{"formula": "tetragonal BaNiS2", "sg": "P4/nmm", "case": "+1% uniaxial strain parallel to [110]", "xc": "RPBE", "average DOS within approximately ±0.2 eV of the Fermi level [states/eV per atom]": 0.487}
{"formula": "tetragonal TaNb2MoCo8", "sg": "P-4m2", "xc": "TPSS", "remark": "doubtful: it includes the strain energy of another functional's geometry", "E_form [eV/atom]": -0.1}
{"formula": "Si4CGe3", "sg": "Amm2", "xc": "PBEsol", "average DOS within approximately ±0.2 eV of the Fermi level [states/eV per atom]": 0.130}
{"formula": "monoclinic ZnSnO3", "sg": "C2/m", "xc": "PBEsol", "mean distance between the zinc site and the 4 closest atoms [angstrom]": 1.955}
{"formula": "Sc2GeSnO7", "sg": "Cm", "xc": "vdW-DF-cx", "computed band gap [eV]": 3.1}
{"formula": "tetragonal HfWCoSi2", "sg": "I-4m2", "case": "(001) in-plane biaxial strain of +1.5%", "xc": "PBEsol", "average DOS within approximately ±0.2 eV of the Fermi level [states/eV per atom]": 0.925, "spin polarization near EF [%]": -35.75, "maximum site-projected spin moment [μ_B]": 0.591, "E_strain [meV atom⁻¹]": 4.344, "mean biaxial stress (tension positive) [GPa]": 2.893}
{"formula": "MnAg", "sg": "Pm-3m", "xc": "PBEsol", "remark": "not the ground state", "average DOS within approximately ±0.2 eV of the Fermi level [states/eV per atom]": 0.646, "avg. Fermi velocity vF [10⁵ m/s]": 5.479, "spin polarization near EF [%]": -49.23, "maximum site-projected spin moment [μ_B]": 3.856}
{"formula": "α-quartz SiO2", "sg": "P3221", "case": "(0001) in-plane biaxial strain of -1%", "xc": "BKS (force field)", "V/N [Å3/atom]": 13, "experiment": "unstrained SiO2 (P3121): volume = 12.58 Å³/atom (diffraction)"}